Calculated properties

We ran MACE-MPA-0 (machine-learned potential) on ordered In0.5Al1.5O3 in R3, #146 and found that its shear modulus (Hill average) is 109.0 GPa, its Young's modulus (Hill average) is 277.2 GPa, its elastic constant C11 is 382.7 GPa, its elastic constant C12 is 153.5 GPa, its elastic constant C13 is 105.3 GPa and its elastic constant C33 is 338.7 GPa. We ran MACE-MPA-0 (machine-learned potential) on Sn2GePb5 in Pmm2, #25 ((001) biaxial strain, ε = +3%) and found that its energy relative to the unstrained cell is 4.753 meV/atom and its mean in-plane stress, positive in tension is 0.660 GPa. We ran r2SCAN on an isolated sheet of PtSSe and found that its density of states within about 0.2 eV of the Fermi level is 0.765 states/eV per atom. When InGaAs2 in Cm (Cm order with 61% unlike pairs) is calculated with PET-MAD-S 1.6+D3(BJ) (machine-learned potential), the energy of formation is -0.4 eV/atom. We ran MACE-MPA-0 (machine-learned potential) on ordered W0.5Mo0.5N in Imm2, #44 (-0.5% axial strain in the [010] direction) and found that its energy relative to the unstrained cell is 0.657 meV/atom and its uniaxial stress, positive in tension is -4.255 GPa. We ran LDA on AgGaO2 in P3m1, #156 and found that its energy of formation is -1.1 eV/atom. When Cu3VO4 in I-42m, #121 is calculated with PET-MAD-S 1.6 (machine-learned potential), the volume is 12 Å³/atom. We ran PBEsol on Pb2HfNbO6 in P4/mmm, #123 (at 9 GPa) and found that its volume is 13 Å³/atom. When TaWCo3Cu in R3m, #160 is calculated with PBEsol, the density of states within about 0.2 eV of the Fermi level is 1.294 states/eV per atom. We ran PBE on a sheet of Sn4S2SeTe and found that its calculated band gap is 1.0 eV. When InB3N4 in P-6m2, #187 is calculated with LDA (remark: doubtful), the density of states within about 0.2 eV of the Fermi level is 0.128 states/eV per atom. We ran SevenNet-l3i5 (machine-learned potential) on HfZr2VN2 in Amm2, #38 and found that its volume is 15 Å³/atom. We ran PET-MAD-S 1.6 (machine-learned potential) on an isolated sheet of YI3 (remark: without LO-TO splitting) and found that its top optical phonon is 198 cm-1. When B20 NiSi in P213, #198 is calculated with AM05, the volume is 11 Å³/atom. Experimentally, NiSi (Pnma) has a volume of 12.10 Å³/atom (diffraction). When ordered V5Ge1.5Si1.5 in Fmm2, #42 is calculated with PBE, the lattice constant a is 4.814 Å, the lattice constant b is 13.38 Å and the lattice constant c is 13.43 Å. When cubic perovskite PbSnO3 (at 5 GPa) is calculated with PBEsol (remark: doubtful), the calculated band gap is 1.8 eV. Experiment gives PbSnO3 (Fd-3m) at ambient pressure a band gap of 2.8 eV (powder, UV-vis diffuse reflectance). When ordered Ta0.5Nb0.5As0.5P0.5 in Cm, #8 is calculated with PET-OMAD-S (machine-learned potential), the lowest optical phonon at the zone centre (negative if imaginary) is 91.92 cm⁻¹. We ran r2SCAN on an isolated sheet of CuSn3O4 (remark: doubtful) and found that its work function is 5.0 eV. When BaB12Si in P4/mmm, #123 is calculated with PBE (remark: doubtful: the gap is so narrow that the bands may be crossed or inverted), the calculated smallest direct gap is 0.023 eV. We ran PBE on a sheet of HfSTe (-1% biaxial strain in its plane) and found that its work function is 4.7 eV. When Ba2ScTaO6 in P4/mmm (-1.2% biaxial strain in the (001) plane) is calculated with r2SCAN (remark: without LO-TO splitting), the top optical phonon is 738 cm-1. When SnGeSi10 in Cm, #8 is calculated with PET-OMat-S (machine-learned potential), the shear modulus (Hill average) is 52.48 GPa, the Young's modulus (Hill average) is 128.1 GPa, the Poisson's ratio (Hill average) is 0.221, the Vickers hardness (empirical estimate) is 7.924 GPa, the longitudinal speed of sound in a polycrystal is 6.981 km/s and the transverse speed of sound in a polycrystal is 4.180 km/s. When BeS3 in P-421m, #113 is calculated with PBEsol, the volume is 19 Å³/atom. We ran PBEsol on YLaCl6 in P-6, #174 ((0001) biaxial strain, ε = +3%) and found that its energy relative to the unstrained cell is 3.758 meV/atom and its mean in-plane stress, positive in tension is 1.044 GPa.